crystal & symmetry & case & method & remark & result & experiment \\
\hline
NaYIn2I6 & R3 & - & SevenNet-0 (machine-learned potential) & - & energy of formation -1.15 eV per atom & - \\
rhombohedral germanium monotelluride & - & uniaxial [11-20] strain of +1% & WC & - & calculated band gap 0.38 eV & unstrained GeTe (distorted rock salt, R3m): band gap = 0.6 eV \\
Ni2Si & Fm-3m & - & DFT (LDA) & - & calculated band gap 0.00 eV & Ni2Si (Pnma): band gap = 0 eV (metallic, no gap) \\
CSi13 & R3m & - & rVV10 & doubtful: it includes the strain energy of another functional's geometry & energy of formation 0.14 eV per atom & - \\